Computed values

Q: What does DFT-PBEsol give for Ti2ZnN [C2/m]?
A: The volume is 12.7 Å³ per atom.

Task: estimate the MS0 result for orthorhombic SnCu₂GeO₆ [Pmm2] (remark: not the ground state).
Answer: largest spin moment on one atom 0.722 μB

Q: What does DSH give for chalcopyrite MgSiP₂?
A: The calculated band gap is 2.20 eV.
Experiment gives it a band gap of 2.34 eV (chalcopyrite, UV-vis-NIR transmittance).

Q: What does DFT-PBEsol give for trigonal Cd₂MgSSe₂ [P3m1]?
A: The volume is 20.8 Å³ per atom.

Task: estimate the vdW-DF3-opt2 result for hexagonal SnNi₂Sb [P-6m2] ((0001)-plane biaxial strain: +2.4%, cell clamped out of plane).
Answer: calculated band gap 0.00 eV

Q: What does r2SCAN+SOC give for RuAl3 [Cmcm]?
A: The volume is 15.0 Å³ per atom.

Q: What does DFT-PBEsol give for tetragonal Pt₈Ti [I4/mmm] (remark: without LO-TO splitting)?
A: The highest zone-center phonon is 228 cm⁻¹.

Q: What does DFT-PBEsol give for orthorhombic MoHf₃ [Immm] (constrained to the Ti₃Mo lattice) (remark: without LO-TO splitting)?
A: The highest zone-center phonon is 212 cm⁻¹.

Q: What does DFT (r2SCAN) give for cubic InPd₂Cu [Fm-3m]?
A: The density is 10.64 g/cm³, the mean distance to the nearest neighbour is 2.707 Å, the lattice constant a is 6.251 Å and the mean distance from the Cu site to its 8 nearest neighbours is 2.707 Å.

Task: estimate the DFT (r2SCAN) result for rhombohedral Cd₄HgSTe₄ [R3m] ((0001)-plane biaxial strain: +0.8%).
Answer: volume 33.5 Å³ per atom

Task: estimate the hybrid DFT (HSE06) result for monoclinic Al₈CdCaO₁₄ [C2] (ε_[010] = +0.75%, uniaxial).
Answer: calculated band gap 5.16 eV

Task: estimate the MACE-MPA-0 (machine-learned potential) result for tetragonal Zn₂La₄O [I4/mmm].
Answer: elastic constant C44 19.34 GPa, Poisson's ratio (Hill average) 0.320, longitudinal speed of sound in a polycrystal 3.777 km/s, transverse speed of sound in a polycrystal 1.945 km/s and elastic Debye temperature 216.5 K

Q: What does MS-PBEl give for Y3SbBi2 [P-3m1]?
A: The formation energy is -1.07 eV per atom.

Q: What does hybrid DFT (HSE06) give for rhombohedral InLuSe₂ [R3m] ((0001)-plane biaxial strain: +0.5%)?
A: The lowest optical phonon at the zone centre (negative if imaginary) is 38.76 cm⁻¹.

Q: What does DFT-PBEsol give for scheelite ZrGeO₄ ((001)-plane biaxial strain: +3%)?
A: The static dielectric constant is 20.2.

Task: estimate the DFT (LDA) result for orthorhombic Al₃Ag [Pmmm].
Answer: volume 15.9 Å³ per atom

Q: What does PET-OMat-S (machine-learned potential) give for orthorhombic Pb₂CdS₃ [Immm]?
A: The lowest optical phonon at the zone centre (negative if imaginary) is -51.09 cm⁻¹.

Task: estimate the DFT (r2SCAN) result for Ag2HgGeS2Te2 [Fmm2].
Answer: density 6.060 g/cm³, mean distance to the nearest neighbour 2.468 Å, lattice constant a 8.447 Å, lattice constant b 8.779 Å, lattice constant c 11.95 Å and mean distance from the Ge site to its 4 nearest neighbours 2.423 Å

Q: What does hybrid DFT (HSE06) give for rhombohedral Al₂Ga₃N₄P [R3m] ((10-10)-plane biaxial strain: +1%, cell clamped out of plane)?
A: The calculated band gap is 0.00 eV.

Q: What does mBEEF give for monoclinic Nb₃TaAs₄ [C2] (remark: doubtful: it includes the strain energy of another functional's geometry)?
A: The energy of mixing from NbAs and TaAs in the I41md structure is -1.505 meV/atom.

Q: What does EAM (force field) give for tetragonal CuZrMg₂ [P4/mmm]?
A: The shear modulus (Hill average) is 31.59 GPa, the Young's modulus (Hill average) is 85.55 GPa, the elastic constant C11 is 157.9 GPa, the elastic constant C12 is 65.29 GPa, the elastic constant C13 is 87.69 GPa and the elastic constant C33 is 99.29 GPa.

Q: What does DFT (r2SCAN) give for Cs2TiF6 [P-3m1]?
A: The volume is 18.5 Å³ per atom.
Experiment gives Cs2TiF6 (P-3m1) a volume of 18.59 Å³/atom (295 K, diffraction).

Q: What does DFT (r2SCAN) give for orthorhombic PtCs₂Cl₂Br₂ [Pmm2] ((001)-plane biaxial strain: -2%) (remark: without LO-TO splitting)?
A: The highest zone-center phonon is 302 cm⁻¹.

Q: What does DFT (r2SCAN) give for orthorhombic InPO₄ [Cmmm]?
A: The lattice constant a is 6.249 Å, the lattice constant b is 6.658 Å, the lattice constant c is 2.871 Å, the density is 5.832 g/cm³, the mean distance to the nearest neighbour is 1.768 Å and the mean distance from P to its 6 nearest neighbours is 1.761 Å.
In experiments on InPO4 (orthorhombic, Cmcm), the density is 4.9 g/cm³ (298 K).

Task: estimate the DFT (r2SCAN) result for orthorhombic SnZr₃ [Cmcm].
Answer: volume 22.3 Å³ per atom
As measured, SnZr3 (Pm-3n) has a volume of 22.31 Å³/atom (diffraction).

Task: estimate the MACE-MPA-0 (machine-learned potential) result for orthorhombic RuSi [Pnma] (remark: without LO-TO splitting).
Answer: highest zone-center phonon 389 cm⁻¹

Task: estimate the DFT (r2SCAN) result for KNa2Au3SbP [R3m].
Answer: hole mass (harmonic mean over directions) 0.208 m_e, highest zone-centre vibration of the computed cell 328.8 cm⁻¹ and energy of mixing from KNa2Au3P2 and KNa2Au3Sb2 in the R-3m structure 7.512 meV/atom

Task: estimate the N12-SX result for CdMn2ZrO6 [R3].
Answer: magnetic moment 0.80 μB per atom

Task: estimate the rVV10 result for trigonal Ge₂As₂Te₅ [P-3m1].
Answer: volume 29.1 Å³ per atom

Q: What does hybrid DFT (HSE06) give for rhombohedral BiZr₂Sb [R3m]?
A: The calculated band gap is 0.00 eV.

Q: What does r2SCAN+D3(BJ) give for trigonal Pt₂TaSSe₅ [P3m1]?
A: The volume is 21.4 Å³ per atom.

Q: What does DFT-PBEsol give for tetragonal FePd₃Mn₄ [P4/mmm]?
A: The volume is 13.4 Å³ per atom.